First-principles data

Formula & Space group & Case & measured & Method & Remark & Result \\
\hline
orthorhombic ordered W$_{0.5}$Mo$_{0.5}$N & Pmm2 & uniaxial ε_[100] = +1.5%, ε$_{⊥}$ = 0 & - & PET-OMAD-S (machine-learned potential) & - & ΔE vs. the undeformed cell 3.379 meV atom⁻¹; uniaxial stress (tension positive) 7.213 GPa \\
monoclinic La$_{2}$ScAlO$_{6}$ & C2/m & (100) plane strained biaxially by +1.5% & - & PBEsol & - & V/N 12.2 A^3/atom \\
rhombohedral magnesium germanium nitride & R3m & (0001) plane strained biaxially by -0.75% & - & PBEsol & - & V/N 11.8 A^3/atom \\
InNa7O4 & Cmmm & - & - & MACE-MPA-0 (machine-learned potential) & without LO-TO splitting & top zone-centre optical mode 325 1/cm \\
rhombohedral ScSbSe$_{2}$Te & R3m & +1.5% strain applied along the [1$\bar{1}$00] axis & - & r²SCAN+rVV10 & - & hole eff. mass (directional harmonic avg.) 0.286 mₑ; ΔE vs. the undeformed cell 1.288 meV atom⁻¹; uniaxial stress (tension positive) 1.025 GPa \\
tetragonal LuBa$_{2}$Cu$_{3}$O$_{6}$ & P4/mmm & uniaxial ε_[001] = +2.4%, ε$_{⊥}$ = 0 & - & r²SCAN & - & ΔE vs. the undeformed cell 2.509 meV atom⁻¹; uniaxial stress (tension positive) 2.640 GPa \\
K2MnCrF7 & Imma & - & - & r²SCAN & - & max. atomic spin moment m$_{s}$ 4.610 μ_B \\
tetragonal RbAgO & I4/mmm & (001) plane strained biaxially by -1.5% & unstrained RbAgO (I4/mmm): volume 23.74 Å³/atom (diffraction) & MACE-MPA-0+D3(BJ) (machine-learned potential) & - & V/N 24.1 A^3/atom \\